First-principles data

With PBEsol, we obtain for PdHgCu3 in C2/c an energy of formation of 0.0 eV/atom.
With PBEsol, we obtain for Hg<sub>2</sub>InY<sub>2</sub> in P4/mbm a calculated band gap of 0.0 eV.
Calculations on Mn<sub>2</sub>Ni<sub>9</sub>Sb in P4/mmm with SevenNet-0 (machine-learned potential) yield an energy of formation of -0.1 eV/atom.
Calculations on Pb4H6Cl10Si4 in P-1 (-1.2% uniaxial strain along [100]) with rVV10 (remark: doubtful) yield a hole mass (harmonic mean over directions) of 4.426 m_e.
Calculations on CoNi5 in C2/m (+2% biaxial strain in the (001) plane) with PET-OMat-S (machine-learned potential) yield a volume of 11 Å³/atom.
With r2SCAN, we obtain for CrGa<sub>2</sub>O<sub>8</sub>Te in Cmmm (ε<sub>biax</sub> = +2.4% in the (001) plane) a largest spin moment on one atom of 2.141 μB and a mean in-plane stress, positive in tension of 8.425 GPa.
With rev-vdW-DF2, we obtain for Cl<sub>4</sub>Hf<sub>2</sub>OTe<sub>3</sub> in Cm a hole mass (harmonic mean over directions) of 1.654 m_e.
With EAM (force field), we obtain for Fe<sub>3</sub>Pd<sub>3</sub>Pt<sub>2</sub> in P-4m2 a volume of 13 Å³/atom.
Calculations on PtSn<sub>4</sub> in Ccce with HSE12s yield a calculated band gap of 0.0 eV. As measured, it has a band gap of 0 eV (orthorhombic PtSn4 type, metallic, no gap).
Calculations on N<sub>2</sub>Sc<sub>4</sub>Se<sub>3</sub> in C2/m with BEEF-vdW yield a mean electron mass of 0.82 m_e.
Calculations on Mn6BGe2 in P-62m (+1.5% uniaxial strain along [11-20]) with r2SCAN yield a volume of 13 Å³/atom.
Calculations on As<sub>4</sub>Au<sub>3</sub>Ca<sub>2</sub> in P4mm with mBEEF yield a volume of 21 Å³/atom.
Calculations on BaCa<sub>3</sub>H<sub>4</sub>Mg<sub>4</sub>Sb<sub>4</sub> in I4mm with r2SCAN yield a hole mass (harmonic mean over directions) of 0.488 m_e, a shear modulus (Hill average) of 24.26 GPa, a Young's modulus (Hill average) of 60.22 GPa, an elastic constant C11 of 74.06 GPa and an elastic constant C12 of 29.72 GPa.
Calculations on Co<sub>2</sub>N in P4<sub>2</sub>/mnm with r2SCAN (remark: doubtful: two programs disagree under PBEsol) yield an extinction coefficient at 589 nm of 3.972, a refractive index at 193 nm of 0.736 and an extinction coefficient at 193 nm of 1.464.
Calculations on In<sub>2</sub>Sn<sub>2</sub>Te<sub>5</sub> in P-3m1 (P-3m1 chemical order, 0% hetero-pairs) with rMS-RPBEl (remark: doubtful: it includes the strain energy of another functional's geometry) yield an energy relative to the P-3m1 order with 29% unlike pairs of -2.224 meV/atom.
Calculations on BaCrNbO<sub>6</sub>Sr in F-43m ((001)-layered antiferromagnetic order) with DD-RSH-CAM yield a largest spin moment on one atom of 2.895 μB.